Simulation summary

PET-OMat-S (machine-learned potential) run on NaSb [P21/c, no. 14] finished: atomic volume = 30.6 Å^3/atom; vs experimental value: volume = 29.80 Å³/atom (diffraction)
PBE0 run on PbZrO3 [Pm-3m, no. 221], constrained to the PbTiO3 lattice finished: theoretical smallest direct gap = 4.144 eV
LAK run on PbSiGeC [R3m] finished: DOS at E_F = 0.042 states/eV per atom
hybrid DFT (HSE06) run on Pb2HfTiO6 [P4/mmm, no. 123] finished: theoretical band-gap energy = 2.84 eV
DFT (PBEsol) run on VMoSe3Te, nanosheet (remark: doubtful) finished: work function = 5.42 eV
DFT (PBEsol) run on TiO2 [Pnma, no. 62], (001) plane strained biaxially by -3% finished: lowest Γ-point phonon frequency excluding acoustic modes (imaginary reported as negative) = 31.78 1/cm, average ε_∞ = 4.380, n_∞ (orientational average) = 2.093; vs experimental value: unstrained TiO2 (anatase, I41/amd): refractive index = 2.6 (at 589 nm, single listed index); unstrained TiO2 (rutile, P42/mnm): electronic permittivity = 7.33 (low temperature)
r²SCAN+rVV10 run on Mo2SSe3 [P-3m1], -1.5% biaxial strain in the (0001) plane finished: electron band mass = 0.57 mₑ
DFT (PBE) run on HfZr3O8 [Amm2] (remark: doubtful) finished: directionally averaged hole effective mass (harmonic mean) = 1.536 mₑ
PW91 run on quartz-type GeO2 finished: atomic volume = 14.4 Å^3/atom; vs experimental value: volume = 13.54 Å³/atom (298 K, diffraction)
DFT (PBEsol) run on SnC3O8 [C2, no. 5] finished: density ρ = 4.158 g cm⁻³, average nearest-neighbor distance ⟨d_NN⟩ = 1.421 angstrom, a-axis lattice constant = 5.861 angstrom, unit-cell parameter b = 5.916 angstrom, lattice constant c = 6.513 angstrom, angle β between the conventional lattice vectors a and c = 90.26 degrees
rev-vdW-DF2 run on NiAsSe3 [C2/m], -2.4% biaxial strain in the (001) plane finished: maximum distance from As to its first-shell neighbors = 2.616 angstrom, lattice strain perpendicular to the (001) planes = 4.353 %
DFT (r2SCAN) run on Cs2TeCl3I3 [R3m, no. 160] finished: directionally averaged hole effective mass (harmonic mean) = 1.468 mₑ
DFT (PBE) run on ordered HfS1.5Se0.5, nanosheet, +3% in-plane uniaxial strain perpendicular to the shortest lattice vector, other dimensions fixed finished: lowest Γ-point phonon frequency excluding acoustic modes (imaginary reported as negative) = 49.23 1/cm
SevenNet-0 (machine-learned potential) run on HgZn7S6Te2 [P3m1, no. 156] (remark: without LO-TO splitting) finished: ω_max(Γ) = 296 1/cm
PET-OMat-S (machine-learned potential) run on ordered PdGe0.5Si0.5 [P21/m, no. 11] finished: Hill shear modulus = 45.30 GPa, modulus of elasticity (Hill average) = 122.0 GPa, ν_H = 0.347, longitudinal sound velocity v_l (polycrystalline) = 4.853 km/s, aggregate shear-wave velocity V_S = 2.351 km/s, Debye temperature derived from elastic moduli = 312.9 K
DFT (PBE) run on Be2MnCo [Fm-3m] finished: DOS near E_F (about ±0.2 eV) = 0.397 states/eV per atom, ⟨v_F⟩ = 4.624 10⁵ m/s, spin polarization near the Fermi level = -26.80 %, largest on-site spin moment = 2.630 Bohr magnetons
vdW-DF-C09 run on IrV3O8 [C2/m, no. 12] finished: net magnetization = 0.14 μB/atom
DFT (PBEsol) run on RuCoIrPtSi8 [Pmm2], +2.4% biaxial strain in the (001) plane, other dimensions held finished: DOS near E_F (about ±0.4 eV) = 0.338 states/eV per atom
PBE+D4 run on ZnSiO3 [Cm, no. 8], under biaxial strain of +2% in the (001) plane, other dimensions fixed finished: electron band mass = 0.30 mₑ
HSE06@PBE run on Ba2ZrPbO6 [P4/mmm, no. 123] finished: theoretical smallest direct gap = 1.844 eV
DFT (LDA) run on RhCo2 [C2/m, no. 12], uniaxial strain ε = -3% along [010] finished: DOS near E_F (about ±0.2 eV) = 1.657 states/eV per atom, spin polarization near the Fermi level = -5.04 %, largest on-site spin moment = 1.504 Bohr magnetons
PET-OMat-S (machine-learned potential) run on SrTi2Si2 [P-3m1, no. 164] finished: bulk modulus K = 57 GPa
SevenNet-l3i5 (machine-learned potential) run on HfZr2TaO8 [Amm2, no. 38] finished: formation energy from the elements = -3.11 eV/atom
SevenNet-l3i5 (machine-learned potential) run on ordered Sn0.25Ge0.75 [P3m1, no. 156] finished: atomic volume = 26.6 Å^3/atom